DFT results

antifluorite magnesium plumbide, Al_{Pb} defect, 6.25% Al / PBE (remark: doubtful) / N(E) within ~0.4 eV of EF: 0.167 states/eV per atom
tetragonal HfZrSi2O8 (P-4m2) / r²SCAN / lattice parameter a: 3.718 angstrom / lattice constant c: 9.801 angstrom
NbB2 (Cmmm) / AM05 / theoretical energy band gap: 0.00 eV [measured: NbB2 (P6/mmm): band gap 0 eV (a metal, no gap)]
rhombohedral PbSnSeTe (11-20) (R3m), 8.7 Å film / r²SCAN / conduction band minimum below the vacuum level: 3.73 eV
Si2N2O (Cmc21), (010) surface, 5.5 Å film / MACE-MPA-0 (machine-learned potential) / surface energy σ: 1.93 J/m^2
rhombohedral ordered In0.5Ga0.5S (R3m), free-standing 2D crystal, 1 layer / PBE+D2 (remark: doubtful) / E_vac − E_VBM: 6.21 eV
HfTiO4 (Pc), (010) surface, 10.5 Å film / PBEsol / slab thickness between the outermost nuclei: 9.554 angstrom
cubic Cs2PdF6 (Fm-3m) / LDA / electron effective mass: 3.02 mₑ
orthorhombic IGZO (Imma), Zn_{In} (q = 0) defect, 28-atom cell / PBE+D3(BJ) / net spin magnetisation per cell: 1 μ_B / highest spin magnetic moment among all atomic sites: 0.110 μ_B
2H-SiC (P63mc), (11-20) surface, 7.7 Å film, hydrogen-capped / PBEsol / theoretical energy band gap: 2.89 eV [measured: bulk SiC (2H, P63mc): band gap 3.2 eV]
monoclinic HfPt2Se5Te (010) (Cm), 3.8 Å film / PBEsol / theoretical energy band gap: 0.52 eV
beta-germanium nitride (0001) (P6_3/m), 4.7 Å film / PBE / E_vac − E_VBM: 6.11 eV
C15 EuPd2, Ni_{Pd} defect, 25% Ni / PBE / net spin magnetisation per cell: 13.88 μ_B / highest spin magnetic moment among all atomic sites: 6.717 μ_B
hexagonal ZrTi2C (11-20) (P6_3/mmc), 6.1 Å film / PBEsol / ⟨dNN⟩: 2.248 angstrom / slab thickness between the outermost nuclei: 4.469 angstrom / shortest interatomic contact: 1.981 angstrom
orthorhombic Rb2Pd3Se4 (010) (Fddd), 5.7 Å film / r²SCAN / E_vac − E_VBM: 3.56 eV
hexagonal Na2Sr2CS (P-6) / HSE06 / theoretical largest Eg near the Fermi energy: 0.566 eV / theoretical electronic gap between occupied and empty levels: 0.566 eV
In2Ga3AlP6 (P1), neutral Ga vacancy (site 3 of 3), 24-atom cell / PBE / mean outward displacement of first-shell atoms from the defect site: -0.130 angstrom / largest host-atom relaxation distance: 0.257 angstrom
trigonal ordered W0.5Mo0.5N (11-20) (P3m1), 8.7 Å film / PBE / N(E) within ~0.2 eV of EF: 0.550 states/eV per atom
orthorhombic LiMg14Sn (Amm2), V_{Mg} (q = 0) defect (site 6 of 7), 32-atom cell / PBE / N(E) within ~0.4 eV of EF: 0.389 states/eV per atom
monoclinic ordered Ge0.375Si0.625 (Cm), Ge_{Si} (q = 0) defect (site 2 of 5), 32-atom cell, Si-rich / PBEsol / formation enthalpy: -0.05 eV
Ge2STe (Cm), (010) surface, 4.0 Å film / PBE0@PBE / theoretical energy band gap: 2.12 eV
Cd2HgTe3 (I-4m2) / LDA / theoretical electronic gap between occupied and empty levels: 0.039 eV
hcp terbium (0001), 5.6 Å film / PBE (remark: doubtful: the cells may be in different spin or electronic states, so their differences needn't come from the stated change) / magnetization M: 6.82 μ_B/atom
rock-salt barium oxide (001) (Fm-3m), 8.4 Å film / HSE06@PBE / theoretical energy band gap: 3.25 eV [measured: bulk BaO (Fm-3m): band gap 3.8 eV]